{"compound": "Br₆In₂RbY", "space_group": "R3, No. 146", "system": "using the RbYIn₂Cl₆ cell parameters", "method": "GW (G0W0 from r2SCAN)", "computed lowest direct band-gap energy E_dir [eV]": 4.907}
{"compound": "Cu₂LuMg", "space_group": "Fm3̄m, No. 225", "method": "LDA", "ΔE_f [eV per atom]": -0.19}
{"compound": "AlFe₆Ta", "space_group": "P4/mmm, No. 123", "method": "PET-OMat-S (machine-learned potential)", "ΔE_f [eV per atom]": -0.11}
{"compound": "CInMoTi", "space_group": "P6₃mc, No. 186", "method": "r2SCAN+SOC", "computed band gap E_g [eV]": 0.00}
{"compound": "Sb", "space_group": "P63/mmc", "method": "LDA", "cell volume per atom [A^3/atom]": 26.6, "experimental value": "volume = 25.11 Å³/atom (diffraction)"}
{"compound": "CsAuSe2", "space_group": "P4/mbm", "system": "at 2 GPa", "method": "HSE06", "computed band gap E_g [eV]": 1.71}
{"compound": "BCdCl₂CsO₃Zn", "space_group": "R3, No. 146", "system": "under an applied pressure of 1.5 GPa", "method": "DD-r2SCANH", "computed band gap E_g [eV]": 7.08}
{"compound": "AlHf₂MgNi₄", "space_group": "P312, No. 149", "method": "PET-OMat-S (machine-learned potential)", "bulk modulus B_0 [GPa]": 137}
{"compound": "Pb3ZrTi2O9", "space_group": "Pm", "system": "+2.4% uniaxial strain along [001], other dimensions held", "method": "r2SCAN", "energy difference ΔE with respect to the unstrained lattice [meV/atom]": 4.078, "applied uniaxial stress (σ > 0 for tension) [GPa]": 2.968}
{"compound": "N (nitrogen)", "space_group": "Immm, No. 71", "method": "r2SCAN+D3(BJ)", "computed band gap E_g [eV]": 7.89, "experimental value": "N2 (Pa-3): optical gap = 8.5 eV (film, 6 K, VUV absorption)"}
{"compound": "carbon tetrafluoride phase II", "method": "rVV10", "cell volume per atom [A^3/atom]": 12.6, "experimental value": "volume = 13.32 Å³/atom (diffraction)"}
{"compound": "AgCuGa₂Mn₄", "space_group": "Pm, No. 6", "system": "using the V₄CuAgGa₂ cell parameters", "method": "HSE06", "N(E) within ~0.2 eV of E_F [states/eV per atom]": 0.308, "spin polarisation of the electronic states near the Fermi level [%]": -21.41, "maximum site-projected spin moment [μB]": 4.064}
{"compound": "Co₃FeMnNi₃", "space_group": "Cccm, No. 66", "method": "HSE06", "remark": "doubtful: it includes the strain energy of another functional's geometry", "ΔE_f [eV per atom]": -0.14}
{"compound": "Ni3In2Se2", "space_group": "R-3m", "method": "rev-vdW-DF2", "ΔE_f [eV per atom]": -0.33}
{"compound": "BaCs₂Te₄Zn₂", "space_group": "C2/m, No. 12", "method": "BEEF-vdW", "Debye temperature derived from elastic moduli [K]": 133.9}
{"compound": "Co₅FeZn₂", "space_group": "I4/mmm, No. 139", "method": "r2SCAN", "N(E) within ~0.2 eV of E_F [states/eV per atom]": 0.551, "spin polarisation of the electronic states near the Fermi level [%]": -44.67, "maximum site-projected spin moment [μB]": 2.891}
{"compound": "PdPtSeTe₃", "space_group": "P3m1, No. 156", "method": "r2SCAN", "bulk modulus B_0 [GPa]": 49}
{"compound": "CaInZn", "space_group": "C2/m, No. 12", "method": "PBEsol", "computed band gap E_g [eV]": 0.00}
{"compound": "C₁₂H₄F₄Cl₂Se₂", "space_group": "P1̄, No. 2", "system": "-1.5% uniaxial deformation along [010]", "method": "HSE06+D3", "remark": "doubtful", "m_e* [m_0]": 2.59}
{"compound": "CdPbSTe", "space_group": "R3m, No. 160", "method": "M06-2X", "computed band gap E_g [eV]": 3.16}
{"compound": "ScPbIO6", "space_group": "P312", "method": "HSE06", "computed lowest direct band-gap energy E_dir [eV]": 3.556, "directionally averaged hole effective mass (harmonic mean) [m_0]": 0.659}
{"compound": "Be₃Cd₂Te₅", "space_group": "I4̄m2, No. 119", "method": "PET-OMat-S (machine-learned potential)", "cell volume per atom [A^3/atom]": 27.6}
{"compound": "HfK₂O₆Ru", "space_group": "Fm3̄m, No. 225", "method": "LDA", "remark": "doubtful: it includes the strain energy of another functional's geometry", "ΔE_f [eV per atom]": -2.42}
{"compound": "FeIn₃Ir₄", "space_group": "P4/mmm, No. 123", "method": "PBEsol", "cell length a [Å]": 4.218, "c-axis length [Å]": 7.077, "ρ_calc [g cm⁻³]": 15.42, "mean nearest-neighbour distance [Å]": 2.725, "d_min(Ir–first shell) [Å]": 2.696, "longest Ir–neighbour distance in the first coordination sphere [Å]": 2.983}